Computed values

[r2SCAN meta-GGA] Lu₃O in P3̄m1: largest atomic moment = 0.24 μB, magnetisation = 0.00 T, size of the spin polarisation at Fermi level = 0.00 %, lead of parallel spins over the best other order = -11 meV per magnetic atom
[r2SCAN meta-GGA] Y2Mn2O7 in Fd-3m: largest atomic moment = 2.58 μB, magnetisation = 0.58 T, lead of parallel spins over the best other order = 1 meV per magnetic atom [observed: saturation moment per atom 0.4818 μB (powder, 5 K, magnetization versus field)]
[r2SCAN meta-GGA] Bi₁₄SnTcAs₈S₁₂ in Pm: largest atomic moment = 1.92 μB, magnetisation = 0.00 T, lead of parallel spins over the best other order = -12 meV per magnetic atom
[r2SCAN meta-GGA] Ti₃H in P3̄m1 (remark: the magnetic order is undecided): largest atomic moment = 0.32 μB, magnetisation = 0.00 T, size of the spin polarisation at Fermi level = 0.00 %, lead of parallel spins over the best other order = -4 meV per magnetic atom
[r2SCAN meta-GGA] TiCo₂Cu in Fm3̄m: largest atomic moment = 1.45 μB, magnetisation = 0.00 T, size of the spin polarisation at Fermi level = 0.00 %
[r2SCAN meta-GGA] Co₂HfGe in P6₃/mmc: largest atomic moment = 1.22 μB, magnetisation = 0.00 T, size of the spin polarisation at Fermi level = 0.00 %, lead of parallel spins over the best other order = -44 meV per magnetic atom
[r2SCAN meta-GGA] CoPd₂ in P4/nmm (remark: the magnetic order is undecided): largest atomic moment = 2.16 μB, magnetisation = 0.72 T, size of the spin polarisation at Fermi level = 63 %, lead of parallel spins over the best other order = 5 meV per magnetic atom
[r2SCAN meta-GGA] NbMnCo in Imma: largest atomic moment = 2.74 μB, magnetisation = 0.00 T, size of the spin polarisation at Fermi level = 0.00 %, lead of parallel spins over the best other order = -4 meV per magnetic atom